When a neutral vacant Y site in HSeY (P-6m2) (24-atom cell) is calculated with DFT-PBEsol, the theoretical widest gap near the Fermi level is 1.444 eV and the theoretical gap between filled and empty levels is 0.000 eV.
When Ge4STe3 (Pm) is calculated with DFT-PBEsol, the theoretical widest gap near the Fermi level is 0.331 eV and the theoretical gap between filled and empty levels is 0.331 eV.
When a neutral Se-on-Te antisite (next to 3 Mo) in MoSe2Te2W (P3m1) (24-atom cell) is calculated with DFT-HSE06, the theoretical widest gap near the Fermi level is 1.032 eV and the theoretical gap between filled and empty levels is 1.032 eV.
We ran MS2 on a sheet of P and found that its theoretical widest gap near the Fermi level is 2.324 eV and its theoretical gap between filled and empty levels is 2.324 eV.
When BN (P-6m2) is calculated with DFT (LDA), the theoretical widest gap near the Fermi level is 4.176 eV and the theoretical gap between filled and empty levels is 4.176 eV. When it is measured, the optical gap is 6.04 eV (deep-UV cryogenic micro-photoluminescence of the exciton).
We ran DFT-HSE06 on GaIn3N4 (P3m1) and found that its theoretical widest gap near the Fermi level is 0.898 eV and its theoretical gap between filled and empty levels is 0.898 eV.
We ran DFT-HSE06 on a Sb substitutional on Sc (site 1 of 2) in LiNa2S6Sc3 (P2/m) (1 in 6) and found that its theoretical widest gap near the Fermi level is 1.337 eV and its theoretical gap between filled and empty levels is 1.337 eV.
We ran SCAN on C (Fd-3m) and found that its theoretical widest gap near the Fermi level is 4.551 eV and its theoretical gap between filled and empty levels is 4.551 eV. When it is measured, the band gap is 5.45 eV (diamond, 298 K).
We ran HSE06@PBE on Mg5O7Zn2 (C2/m) and found that its theoretical widest gap near the Fermi level is 4.807 eV and its theoretical gap between filled and empty levels is 4.807 eV.
We ran PBEsol0 on Al3As2GaP2 (P1) and found that its theoretical widest gap near the Fermi level is 2.699 eV and its theoretical gap between filled and empty levels is 2.699 eV.
When a neutral vacant O site (site 1 of 2) in AlGa3O6 (R3) (40-atom cell) is calculated with HSE06@PBE, the theoretical widest gap near the Fermi level is 3.910 eV and the theoretical gap between filled and empty levels is 3.910 eV. Experimentally, Al0.5Ga1.5O3 (alloy, monoclinic beta, C2/m) has a band gap of 5.15 eV (film, XPS energy loss onset).
We ran GFN1-xTB (tight binding) on a neutral H interstitial defect in GeSi2 (C2/m) (36-atom cell) and found that its theoretical widest gap near the Fermi level is 0.329 eV and its theoretical gap between filled and empty levels is 0.000 eV.
When a sheet of GeSe (germanium monoselenide) is calculated with MS2, the theoretical widest gap near the Fermi level is 1.193 eV and the theoretical gap between filled and empty levels is 1.193 eV.
When Ag substituting for Zn in MgZnO2 (Pmn21) (1 in 8) is calculated with DFT-PBEsol, the theoretical widest gap near the Fermi level is 1.237 eV and the theoretical gap between filled and empty levels is 0.000 eV. Experimentally, Mg0.5Zn0.5O (alloy) has a band gap of 4.5 eV (film).
When a Br substitutional on S in Mg3SSeTe (Imm2) (1 in 5) is calculated with RPBE, the theoretical widest gap near the Fermi level is 2.004 eV and the theoretical gap between filled and empty levels is 0.000 eV.
When a neutral vacant Sc site in AlIn2O6Sc (P-6m2) (40-atom cell) is calculated with HSE03, the theoretical widest gap near the Fermi level is 2.038 eV, the theoretical gap between filled and empty levels is 0.669 eV, the net spin moment of the cell is 3 μB and the largest spin moment on one atom is 0.634 μB.
We ran DFT-r2SCAN on a neutral Si-on-Ge antisite in Ge3N8Si3 (P-6) (28-atom cell) and found that its theoretical widest gap near the Fermi level is 3.844 eV and its theoretical gap between filled and empty levels is 3.844 eV.
When a neutral Sc-on-Mg antisite in GaMgO4Sc (R3m) (28-atom cell) is calculated with DFT-r2SCAN, the theoretical widest gap near the Fermi level is 3.729 eV and the theoretical gap between filled and empty levels is 0.000 eV.
When a neutral O vacancy (next to 2 Cd and 4 Mg) in Mg2Cd3O5 (C2/m) (30-atom cell) is calculated with DFT (LDA), the theoretical widest gap near the Fermi level is 1.069 eV and the theoretical gap between filled and empty levels is 1.069 eV.
We ran mBJ on a neutral F interstitial defect in α-lithium metaaluminate (R-3m) (28-atom cell) and found that its theoretical widest gap near the Fermi level is 4.845 eV and its theoretical gap between filled and empty levels is 3.626 eV.
When a neutral vacant Sn site in I6Pb2Sn (P-3m1) (36-atom cell) is calculated with r²SCANh, the theoretical widest gap near the Fermi level is 2.031 eV, the theoretical gap between filled and empty levels is 0.000 eV and the largest spin moment on one atom is 0.160 μB.
When a neutral vacant S site (next to 3 Cd and 1 Hg) in CdHgS3Zn (P3m1) (under +2% of biaxial strain in the (0001) plane (on the ordered crystal's own axes), 24-atom cell) is calculated with HSE06@PBE, the theoretical widest gap near the Fermi level is 1.915 eV and the theoretical gap between filled and empty levels is 1.915 eV.
When AlGa2InO6 (Cm) is calculated with PBE0@PBE, the theoretical widest gap near the Fermi level is 4.255 eV and the theoretical gap between filled and empty levels is 4.255 eV.
When GeSi7 (P3m1) is calculated with HSE06@PBE, the theoretical widest gap near the Fermi level is 1.039 eV and the theoretical gap between filled and empty levels is 1.039 eV.